Sr2SnO4 (distrontium stannate) (Pbam), point defect Ge_Sn, site fraction 1/4 | DFT-PBEsol | calculated widest gap near the Fermi level: 2.337 eV | calculated gap between filled and empty levels: 2.337 eV [observed: undoped Sr2SnO4 (Cmce): optical gap 4.6 eV (roughly, at an unstated temperature, by optical absorption)]
S3SeTaTl3 (R3m) | DD-r2SCANH | calculated widest gap near the Fermi level: 3.396 eV | calculated gap between filled and empty levels: 3.396 eV
In3Al3P5Sb (Cm), neutral Al vacancy (next to 4 P), 36-atom cell | DFT-HSE06 (remark: doubtful: a missing or small moment may come from starting with too little spin, or none) | calculated widest gap near the Fermi level: 1.403 eV | calculated gap between filled and empty levels: 0.000 eV
tetragonal tungstic oxide (P4/nmm), point defect Ti_W, doped with 25% titanium | DFT-r2SCAN | calculated widest gap near the Fermi level: 1.665 eV | calculated gap between filled and empty levels: 0.000 eV [observed: undoped WO3 (phase not stated): band gap 2.8 eV (orthorhombic)]
SrLaAsS (R3m), neutral La vacancy, 28-atom cell | DFT-HSE06 (remark: doubtful) | calculated widest gap near the Fermi level: 0.450 eV
AsB4PSb2 (Pmm2), neutral point defect P_Sb (site 1 of 2), calculated in a cell of 64 atoms | HSE12 | calculated widest gap near the Fermi level: 1.305 eV | calculated gap between filled and empty levels: 1.305 eV
zinc orthosilicate-V, point defect Bi_Si, site fraction 1/4 | BLYP | calculated widest gap near the Fermi level: 2.163 eV | calculated gap between filled and empty levels: 0.000 eV [observed: undoped Zn2SiO4 (willemite, R-3): band gap 5.4 eV]
BaO8TiV2 (C2/m) | DFT-HSE06 | calculated widest gap near the Fermi level: 3.878 eV | calculated gap between filled and empty levels: 3.878 eV